a NbTi₂C₃(101̄0) slab [P3̄m1] (13.3 Å film) was studied in MACE-MPA-0 (machine-learned potential), where its surface energy σ equals 3.53 J m-2.
Within GGA-PBEsol, a neutral missing Co atom (v_Co) in Ti₂Ir₂CoCuAl₂ [P4̄m2] (32-atom cell) is found to have a density of states within about 0.4 eV of the Fermi energy of 0.525 states/eV per atom, a degree of spin polarisation around EF of 10.99 %, a net magnetic moment of the simulation cell (spin only) of 2.038 μ_B and a largest atomic spin magnetic moment of 0.997 μ_B.
Within SG4, Ca₂Ir₃O₈ [R3̄m] is found to have a density of states within about 0.4 eV of the Fermi energy of 0.550 states/eV per atom.
In experiments on bulk BaMgF4 (Cmc21), the optical gap is 9.5 eV (absorption onset from transmission and excitation spectra). The (010) surface of BaMgF4 [Cmcm] (21.6 Å film) was studied in HISS+SOC, where its theoretical direct gap Eg,dir equals 9.773 eV.
Within PBEsol+DMFT, a cobalt pyrovanadate(010) slab [C2/m] (8.5 Å film) is found to have a largest paramagnetic-state d-shell local moment at long times of 2.877 μ_B and a largest instantaneous d-shell moment m_inst of 2.905 μ_B.
Al₄Si₄Te₃Se [Pm] was studied in DFT-LDA, where its harmonic mean of the directional hole effective masses equals 0.348 m_0.
CuAuF₅ [C2/c] was studied in r2SCAN+rVV10, where its cell parameter a equals 6.720 angstrom, its unit-cell parameter b equals 7.930 angstrom and its cell parameter along the c axis equals 6.859 angstrom.
Within GGA-PBEsol, Ba₂SiSe₄ [P2₁/m] is found to have a ΔEf of -1.47 eV per atom.
Within rMS-RPBEl, Cr substituting for Mo in α-MoB2 [P6/mmm] (1 in 8) (remark: doubtful) is found to have a net magnetic moment of the simulation cell (spin only) of 2.492 μ_B.
Within HSE12s, a KNa₂P(110) slab [Fm3̄m] (7.6 Å film) (remark: doubtful: it includes the strain energy of another functional's geometry) is found to have a surface energy σ of 0.46 J m-2.
Y₂ZnSi [C2/m] was studied in r2SCAN meta-GGA, where its cell volume per atom equals 21.9 Å³ per atom.
MgZn₄Se₄Te [Cm] was studied in r2SCAN+D3(BJ), where its theoretical direct gap Eg,dir equals 1.844 eV.
Within HISS, Sc4Au2CuGa [R-3m] is found to have a density of states within about 0.4 eV of the Fermi energy of 0.440 states/eV per atom.
In experiments on undoped HfO2 (phase not stated), the band gap is 5.68 eV (approximate value). Within DD-r2SCANH, Y at the Hf position (Y_Hf) in hafnium oxide [Pca2₁] (12.5% Y) is found to have a theoretical largest Eg near the Fermi energy of 5.322 eV, a theoretical E_gap (HOMO-LUMO) of 1.020 eV, a net magnetic moment of the simulation cell (spin only) of 1 μ_B and a largest atomic spin magnetic moment of 0.499 μ_B.
Within SevenNet-0+D3(BJ) (machine-learned potential), Bi₄Sb₂SeTe₈ [Cm] (remark: without LO-TO splitting) is found to have a highest Γ-point phonon frequency of 159 cm^-1.
Hf2Ag5Au3 [Amm2] was studied in r2SCAN+SOC (remark: doubtful: it includes the strain energy of another functional's geometry), where its ΔEf equals -0.11 eV per atom.